Formula & Space group & System & Functional & Remark & Result & expt. \\
\hline
CaWO$_4$ (calcium tungstate) & No. 88 & - & DD-r2SCANH with spin-orbit coupling & - & calculated band gap 7.17 eV & - \\
Nb$_5$SiB$_2$ (213) surface & No. 140 & - & DFT-r2SCAN & - & surface energy 2.88 J/m2 & - \\
Sr$_3$Si$_2$As$_4$ & No. 15 & - & an optimally tuned hybrid with spin-orbit coupling & - & calculated band gap 1.74 eV & - \\
Ag2ZnAlF7 & Imma & - & DD-r2SCANH with spin-orbit coupling & - & excess of the least direct gap over the band gap by DD-r2SCANH 0.04 eV & - \\
Sr$_3$Cu$_4$Ge$_4$ (011) surface & No. 71 & - & DFT-r2SCAN & - & work function 2.46 eV & - \\
MgCdTi$_2$O$_6$ & No. 146 & - & DFT-HSE06 & - & net magnetic moment 0.00 μB/atom & - \\
Ag$_3$BO$_3$ (silver orthoborate) & No. 167 & - & DD-r2SCANH with spin-orbit coupling & - & calculated band gap 2.77 eV & - \\
Lu$_2$ZrO$_5$ & No. 15 & - & DFT-r2SCAN & - & mean surface energy of the equilibrium shape 1.34 J/m²; share of the equilibrium shape on its main form of face 36 %; flatness of the equilibrium shape 1.15; elongation of the equilibrium shape 1; sphericity of the equilibrium shape 0.914; formation energy of a 5 nm particle -3.614 eV per atom & - \\
Ca$_2$Sn$_2$O$_5$Cl$_2$ & No. 139 & - & the study of doping limits (r2SCAN+rVV10, against HSE06's band edges) & - & n-type doping limit below the conduction-band bottom -0.19 eV; p-type doping limit above the valence-band top 1.86 eV & - \\
D022-Mn$_3$Ge & No. 139 & - & DFT-r2SCAN & - & bulk modulus 87 GPa & Mn3Ge (hexagonal kagome, antiferromagnetic, P63/mmc): bulk modulus 65.9 GPa (single crystal, 300 K, resonant ultrasound spectroscopy) \\
CuHg$_3$Cd$_8$Te$_{12}$ (110) surface & No. 1 & - & r2SCAN+rVV10 & - & surface energy 0.40 J/m2 & - \\
Ba4SnSiS8 & Pmc21 & - & DFT-HSE06 & - & calculated least direct gap 3.27 eV & - \\
ZrNb$_2$Fe$_9$ (0001) surface & No. 156 & - & DFT-r2SCAN & - & surface energy 2.45 J/m2 & - \\
parakeldyshite (Na$_2$ZrSi$_2$O$_7$) & - & - & an optimally tuned hybrid with spin-orbit coupling & - & calculated band gap 8.14 eV & - \\
sulvanite-type Cu3TaS4 & P-43m & - & r2SCAN+rVV10 & - & density 5.13 g/cm³; cohesive energy 4.83 eV/atom & - \\
CuInGeS4 & I-4 & (121) surface & DFT-r2SCAN & may be polar & surface energy 0.47 J/m2 & - \\
La$_3$AlBr$_3$ & No. 221 & - & r2SCAN+rVV10 & - & formation energy -1.50 eV/atom & - \\
La$_{32}$AsN$_{31}$ & No. 221 & - & DFT-r2SCAN & - & volume 19.0 Å³/atom & - \\
LaScSi$_3$ & No. 63 & - & r2SCAN+rVV10 & - & volume 20.1 Å³/atom & - \\
HfNi6Ge4 & P-6m2 & - & DFT-r2SCAN & - & density 9.56 g/cm³; energy above competing phases 33 meV/atom; cohesive energy 4.91 eV/atom; states at Fermi level 0.63 per eV per atom & - \\
Ir$_3$Si$_2$ & No. 164 & dilute solid solution of titanium & DFT-r2SCAN & - & heat of solution of Ti -1.73 eV; heat of solution of Ti at saturation 0.96 eV; change of volume by one atom of Ti 4.2 Å³ & - \\
LiHg$_2$GaS$_4$ & No. 121 & - & r2SCAN+rVV10 & - & net magnetic moment 0.00 μB/atom & - \\
Fe4RhGa2 & R-3m & (01-12) surface & DFT-r2SCAN & - & surface energy 1.97 J/m2 & - \\
CaSnSe2 & R-3m & (0001) surface & r2SCAN+rVV10 & may be polar & surface energy 1.69 J/m2 & - \\